{"formula": "monoclinic HgO₆Zn₅", "sg": "C2/m", "xc": "optB88-vdW", "remark": "doubtful: it includes the strain energy of another functional's geometry", "E_form [eV/atom]": -1.4}
{"formula": "Sr3GeO5", "sg": "P-43m", "xc": "rSCAN", "remark": "doubtful", "directionally averaged hole effective mass (harmonic mean) [mₑ]": 1.549}
{"formula": "trigonal Mo₄Nb₂W₃", "sg": "P3̄m1", "xc": "TM", "remark": "doubtful: it includes the strain energy of another functional's geometry", "E_form [eV/atom]": -0.1}
{"formula": "Ti2CSb", "sg": "P63/mmc", "xc": "PET-OMat-S (machine-learned potential)", "average volume per atom [Å³/atom]": 15}
{"formula": "Fe3Ni", "sg": "P4/mmm", "xc": "DFT (PBEsol)", "magnetic moment per atom [μ_B/atom]": 2.1}
{"formula": "orthorhombic Co₅Cr₂Mn", "sg": "Cmmm", "xc": "DFT (r2SCAN)", "mass density [g/cc]": 9.177, "average nearest-neighbor distance ⟨d_NN⟩ [angstrom]": 2.415, "unit-cell edge length a [angstrom]": 6.844, "unit-cell parameter b [angstrom]": 6.999, "lattice parameter c [angstrom]": 3.427, "average Mn-site bond length (12 nearest neighbors) [angstrom]": 2.434}
{"formula": "tetragonal GaIn₄P₅", "sg": "I4̄", "xc": "DFT (r2SCAN)", "mass density [g/cc]": 4.632, "average nearest-neighbor distance ⟨d_NN⟩ [angstrom]": 2.461, "unit-cell edge length a [angstrom]": 9.182, "lattice parameter c [angstrom]": 5.815, "average P-site bond length (4 nearest neighbors) [angstrom]": 2.518}
{"formula": "tetragonal HfO₉Pb₃Ti₂", "sg": "P4/mmm", "case": "at a pressure of 1.5 GPa", "xc": "hybrid DFT (HSE06)", "computed direct band gap [eV]": 2.720}
{"formula": "Hf4Fe3Co", "sg": "Pmmm", "xc": "SevenNet-l3i5 (machine-learned potential)", "frequency of the lowest Γ-point optical mode (negative values denote imaginary frequencies) [cm^-1]": 59.79}
{"formula": "monoclinic C₂₈H₂₂O₂S₄", "sg": "P2₁/c", "case": "at a pressure of 1.5 GPa", "xc": "r²SCAN+D3(BJ)", "remark": "doubtful: two programs disagree under rVV10", "conduction-band effective mass [mₑ]": 1.97}
{"formula": "orthorhombic BeSe₂Te₂Zn₃", "sg": "Pmm2", "xc": "SG4", "polycrystalline longitudinal elastic wave velocity v_l [km/s]": 4.236, "v_t (polycrystal) [km/s]": 2.281, "θ_D from elastic constants [K]": 264.5}
{"formula": "hexagonal La₂NiPdPt₈", "sg": "P6/mmm", "xc": "HSEsol", "computed bandgap [eV]": 0.0}
{"formula": "trigonal MgPb₃Se₆Sn₂", "sg": "P3m1", "case": "-1% axial strain in the [112̄0] direction", "xc": "DFT (r2SCAN)", "remark": "doubtful: the gap is so narrow that the bands may be crossed or inverted", "computed direct band gap [eV]": 0.301}
{"formula": "monoclinic AlGaO₃", "sg": "C2/c", "case": "at the lattice parameters of ScGaO₃", "xc": "hybrid DFT (HSE06)", "computed bandgap [eV]": 3.5, "observed": "AlGaO3 (alloy, R-3c): band gap = 6.45 eV (film, XPS energy-loss onset)"}
{"formula": "tetragonal HgPbSe₂", "sg": "I4̄2d", "xc": "DFT (r2SCAN)", "frequency of the lowest Γ-point optical mode (negative values denote imaginary frequencies) [cm^-1]": 17.30}
{"formula": "rhombohedral AgCu₈", "sg": "R3̄", "xc": "DFT (PBEsol)", "density of states N(E) averaged over approximately E_F ± 0.2 eV [states/eV per atom]": 0.299, "total-energy difference E − E_I4/mmm [meV/atom]": 8.59}